First-principles data

Pb2Hg2SnSe5 (space group R3m) | r²SCAN (remark: doubtful: it includes the strain energy of another functional's geometry) | formation energy per atom: -0.38 eV atom⁻¹
ZnAl4As4S (space group R3m), -2.4% isotropic strain within the (0001) plane | PBEsol | conduction-band effective mass: 0.33 m₀
PdTeO3 (space group P21/m) | r²SCAN+rVV10 | directional harmonic mean hole mass ⟨1/m_h*⟩⁻¹: 1.522 m₀ | median energy of optical transitions: 5.276 eV
Mg4Te2I3Br (space group Cm) | PBEsol+D3 | cell volume per atom: 28.8 Å3/atom
SnNi3 (space group I4/mmm) | HSE06 | cell volume per atom: 12.5 Å3/atom; vs measured: SnNi3 (Fm-3m): volume 13.37 Å³/atom (diffraction)
BaFeRhO6 (space group P312), at 4.5 GPa | HSE06 (remark: doubtful) | magnetic moment: 0.11 μB/atom
Al5PAs2Sb2 (space group I-4m2) | HSEsol | calculated E_g: 1.44 eV
Mn2Co2Ni5 (space group C2/m) | PBEsol | cell volume per atom: 10.7 Å3/atom